When α-Zn3P2 is calculated with hybrid DFT (HSE06), the calculated minimum vertical gap between the valence and conduction bands is 1.21 eV. As measured, it has a band gap of 1.5 eV.

When TlAsO2 (Pbcm) is calculated with hybrid DFT (HSE06), the calculated minimum vertical gap between the valence and conduction bands is 3.22 eV.

When Na4WO5 (P-1, triclinic) is calculated with hybrid DFT (HSE06), the calculated minimum vertical gap between the valence and conduction bands is 5.06 eV.

When chalcopyrite MgSiP2 (I-42d, tetragonal) is calculated with hybrid DFT (HSE06), the calculated minimum vertical gap between the valence and conduction bands is 2.00 eV. In the lab, MgSiP2 (I-42d) shows a band gap of 2.34 eV (chalcopyrite, UV-vis-NIR transmittance).

We ran hybrid DFT (HSE06) on wurtzstannite Cu2HgGeS4 and found that its calculated minimum vertical gap between the valence and conduction bands is 1.19 eV and its calculated band gap in the presence of spin-orbit coupling is 1.18 eV. Experimentally, Cu2HgGeS4 (Pmn21) has a band gap of 1.6 eV (high-temperature orthorhombic).

When 27R-SiC is calculated with hybrid DFT (HSE06), the calculated minimum vertical gap between the valence and conduction bands is 4.20 eV. Experiment gives SiC (3C, F-43m) a smallest direct gap of 6.0 eV (298 K).

We ran hybrid DFT (HSE06) on alumotantite (AlTaO4) and found that its calculated minimum vertical gap between the valence and conduction bands is 5.07 eV, its D_calc is 7.55 g cm⁻³ and its decomposition energy (negative if stable) is 13 meV/atom. Experimentally, AlTaO4 (Pbcn) has a density of 7.47 g/cm³ (alumotantite).

We ran hybrid DFT (HSE06) on In3AsSe3 (Cm, monoclinic) and found that its calculated minimum vertical gap between the valence and conduction bands is 0.93 eV.

We ran HSE06+D3 on Ag2SnTe2S (Cmc21) and found that its calculated minimum vertical gap between the valence and conduction bands is 0.80 eV, its calculated band gap in the presence of spin-orbit coupling is 0.64 eV, its D_calc is 6.01 g cm⁻³ and its decomposition energy (negative if stable) is 103 meV/atom.

When ZnMnTeO6 (P-31c) is calculated with hybrid DFT (HSE06), the calculated minimum vertical gap between the valence and conduction bands is 3.88 eV.

We ran hybrid DFT (HSE06) on YSb15O24 (Pm, monoclinic) and found that its calculated minimum vertical gap between the valence and conduction bands is 3.48 eV.

When ordered Cd0.5Zn0.5S (P-4m2, tetragonal) is calculated with DFT (r2SCAN), the calculated minimum vertical gap between the valence and conduction bands is 1.92 eV.

When LiCd2InSe4 (Pmn21) is calculated with hybrid DFT (HSE06), the calculated minimum vertical gap between the valence and conduction bands is 2.13 eV and the calculated band gap in the presence of spin-orbit coupling is 1.99 eV.

We ran hybrid DFT (HSE06) on VMo2O6 (P42/mnm, tetragonal) and found that its calculated minimum vertical gap between the valence and conduction bands is 0.44 eV.

We ran hybrid DFT (HSE06) on brownmillerite Sr2In2O5 and found that its calculated minimum vertical gap between the valence and conduction bands is 2.31 eV.

When CaGa2P2 (P63/mmc, hexagonal) is calculated with hybrid DFT (HSE06), the calculated minimum vertical gap between the valence and conduction bands is 1.58 eV.